Calculated properties

Zn₂SiO₄ (P3̄m1) by SOGGA => directionally averaged hole effective mass (harmonic mean) 1.277 mₑ, Hill-averaged shear modulus G_H 38.39 GPa, Young's modulus (Voigt–Reuss–Hill average) 105.6 GPa, C11 164.3 GPa, C12 123.2 GPa
RbK2H2F (I4/mmm), +0.75% biaxial strain in the (001) plane by PET-MAD-S 1.6 (machine-learned potential) => average volume per atom 22.5 Å3/atom
ReFe₂Ni (P4/mmm), under 2.5 GPa by DFT-PBEsol (remark: doubtful: it relaxed to a cell whose proportions differ from the given one's by over 8%; without LO-TO splitting) => highest-frequency Γ mode without LO–TO splitting 265 cm-1
Al₄NAs₂Bi (I4̄) by DFT-HSE06 => average volume per atom 20.6 Å3/atom
CsK₂P (Fm3̄m), using the RbK₂P cell parameters by DFT-r2SCAN => ⟨d_NN⟩ 3.458 Å, average nearest-neighbor distance at the 8-coordinate Cs site 3.458 Å
delta′-NbN by DFT-PBEsol => average volume per atom 10.4 Å3/atom [experiment: volume 10.55 Å³/atom (diffraction)]
RbLaSe₂ (R3̄m) by PET-OMat-S (machine-learned potential) => average volume per atom 34.7 Å3/atom [experiment: volume 33.60 Å³/atom (153 K, diffraction)]
Mg₂La₂CuAgP₄ (Cm) by MACE-MPA-0 (machine-learned potential) => enthalpy of formation -0.91 eV/atom
SrGeN₂ (I4̄2d) by RPA@r2SCAN => enthalpy of formation -0.68 eV/atom
ZnIn2SnP4 (I-42m) by SOGGA11 => enthalpy of formation -0.19 eV/atom
ScNbO₄ (C2/c) by PET-OMat-S (machine-learned potential) => frequency of the lowest Γ-point optical mode (negative values denote imaginary frequencies) 118.2 cm-1, directionally averaged lattice thermal conductivity κ_L at 300 K 3.079 W/(m·K), orientation-averaged phonon thermal conductivity at 300 K for isotopically pure material 3.080 W/(m·K)
Sc₄InAl₃N₈ (R3m) by DFT (LDA) => calculated smallest valence-to-conduction band gap at the same k-point 1.033 eV
MgLiAgTiSe₄ (I4̄) by r2SCAN+D3(BJ)-ATM => electron band mass 0.89 mₑ
Sr2Sb2O2S3 (C2/m) by DFT-r2SCAN => enthalpy of formation -1.72 eV/atom
Ti₄MoWC₄ (Pm) by DFT-PBEsol => DOS near E_F (about ±0.4 eV) 0.447 states/eV per atom, Hill-averaged shear modulus G_H 129.9 GPa, Young's modulus (Voigt–Reuss–Hill average) 330.9 GPa, Γ-point frequency of the computational cell's topmost phonon branch 708.5 cm-1, excess enthalpy over a mechanical mixture of R3m Ti₂WC₂ and R3m Ti₂MoC₂ -0.595 meV/atom, Poisson's ratio (Hill) 0.273
Pd3CuAu2In6 (R-3) by DFT-HSE06 => calculated band gap E_g 0.00 eV